DFT results

DFT-r2SCAN gives Cd6SeTe5 [R3] a lattice constant a of 7.944 Å and a lattice constant c of 22.55 Å. PET-OMat-S (machine-learned potential) gives the neutral Al vacancy (VAl) (next to 2 As and 2 P) in Al2B4PAs5 [Cm] (36-atom cell, from the pure elements) a formation energy of 1.31 eV. r2SCAN+rVV10 gives Ru2CoNi2Al3(11-20) surface [R3m] (6.1 Å film) (remark: doubtful: it includes the strain energy of another functional's geometry) a surface energy of 2.41 J/m2. DFT-PBEsol gives BeHg3Te4 [I-42m] a volume of 30.9 Å³/atom. DFT-HSE06 predicts that Ti2AlO5(0 0 1) surface [Cmcm] (19.3 Å film) has a density of states within about 0.2 eV of the Fermi level of 0.335 states/eV per atom. DFT (LDA) predicts that CaAgGe2(0 1 0) surface [P21/m] (4.2 Å film) has a surface energy of 1.00 J/m2. DFT-HSE06 gives the (001) surface of ZrFe4Si2 [P42/mnm] (5.5 Å film) a computed band gap of 0.00 eV. DFT-HSE06 gives the (110) surface of ZnSiSb2 [I-42d] (6.4 Å film) a computed smallest direct gap of 0.413 eV. HISS+SOC gives Sr2SbBr [I41/amd] a computed band gap of 1.81 eV. DFT-PBEsol gives Ir on the Mg site (IrMg) in orthorhombic magnesium silicon nitride (1 in 8) a net spin moment of the cell of 1 μB and a largest spin moment on one atom of 0.439 μB. r2SCAN+D3(BJ) gives a 2D sheet of WSSe [Pmma] (4 layers) a computed band gap of 1.18 eV. Experimentally, WSSe (P3m1) has an optical gap of 1.9 eV (film, 1 layer, 0 K, photoluminescence). DFT-r2SCAN predicts that Zr8ZnO9 [R3] (far pair) (remark: doubtful: the cell, or its vacuum, may be too small for this result) has an interaction energy of the pair (negative for attraction) of 0.386 eV. r2SCAN0 predicts that Fe on the Cu site (FeCu) in wurtzstannite copper zinc silicon selenide (1 in 8) (remark: doubtful) has a computed widest gap near the Fermi level of 1.919 eV. When undoped Cu2ZnSiSe4 (wurtz-stannite, Pmn21) is measured, the band gap is 2.2 eV (300 K, indirect). DFT-HSE06 predicts that Ba5Ga(1 1 0) surface [P4/mmm] (8.8 Å film) has a work function of 2.40 eV. DD-RSH-CAM gives kyanite (Al2SiO5) [P-1] a computed widest gap near the Fermi level of 10.16 eV and a computed gap between filled and empty levels of 10.16 eV. In experiments on Al2SiO5 (P-1), the band gap is 9.4 eV (kyanite, 300 K, normal-incidence specular reflectance). DFT-PBEsol predicts that Pb substituting for Al in Au6CuAl2 [Fmmm] (1 in 6) has a density of states within about 0.4 eV of the Fermi level of 0.304 states/eV per atom. DFT-r2SCAN predicts that a neutral Cu vacancy in AuCu2Sn3 [R-3c] (24-atom cell) has a mean outward shift of the defect site's first shell of neighbours of -0.057 Å and a largest shift of a host atom of 0.114 Å. MACE-MPA-0 (machine-learned potential) gives Ag2Cu5 [I4/mmm] a shear modulus (Hill average) of 30.92 GPa, a Young's modulus (Hill average) of 84.85 GPa, an elastic constant C11 of 154.0 GPa, an elastic constant C12 of 70.79 GPa, an elastic constant C13 of 106.4 GPa and an elastic constant C33 of 118.5 GPa. DFT-PBEsol gives the (11-20) surface of SmCuSi [P63/mmc] (4.1 Å film) a density of states within about 0.2 eV of the Fermi level of 3.793 states/eV per atom, a spin polarisation near the Fermi level of 69.80 % and a largest spin moment on one atom of 5.431 μB. DFT-HSE06 predicts that a (1 0 0)-oriented surface of potassium trifluoroargentate(II) [Pnma] (9.2 Å film) has a work function of 6.54 eV. DFT (LDA) gives a neutral H interstitial defect (H_i) in ScAl2 [Cmmm] (72-atom cell) a density of states within about 0.4 eV of the Fermi level of 0.401 states/eV per atom. DFT-HSE06 predicts that a (001) film of Ni3P (about 10 Å thick, with Cu for the outermost Ni) has a density of states within about 0.2 eV of the Fermi level of 0.267 states/eV per atom. DFT-r2SCAN predicts that Ag2Pt2AlGa [Pm] has a volume of 15.7 Å³/atom. BLYP+U gives a neutral Cu interstitial in RuAgBi2O6 [R3] (30-atom cell) (remark: doubtful: the moment doesn't fit the electron count, so bands are partly filled on this k-mesh) a net spin moment of the cell of 5.402 μB and a largest spin moment on one atom of 1.674 μB. DFT-HSE06 gives Ca6Sn2O(10-10) surface [P-3m1] (11.9 Å film) an ionization energy of 3.72 eV. DFT (LDA) gives Bi on the In site (BiIn) in Ti5In2N3 [R-3m] (1 in 8) a density of states within about 0.4 eV of the Fermi level of 0.560 states/eV per atom. SOGGA11 gives a neutral Sn-on-Zn antisite defect (SnZn) in ordered Cd0.5Zn1.5SnO4 [R-3m] (28-atom cell) a computed gap between filled and empty levels of 0.000 eV. DFT-PBEsol predicts that V3Zn3Al(0001) surface [P63/m] (4.3 Å film) has a work function of 4.59 eV. DFT-PBEsol predicts that neutral interstitial F (F_i) in MgV2O2F6 [C2] (33-atom cell) has a computed widest gap near the Fermi level of 1.811 eV and a computed gap between filled and empty levels of 0.000 eV. DFT-r2SCAN gives VPtGa(1 1 0) surface [I4mm] (5.9 Å film) a density of states within about 0.2 eV of the Fermi level of 0.662 states/eV per atom. DFT (LDA) gives Ag on the Zn site (AgZn) in orthorhombic perovskite zinc metagermanate (1 in 8) a net spin moment of the cell of 1 μB and a largest spin moment on one atom of 0.422 μB. r2SCAN+SOC gives Rh3CuZn2 [Cmmm] a density of states within about 0.4 eV of the Fermi level of 1.075 states/eV per atom.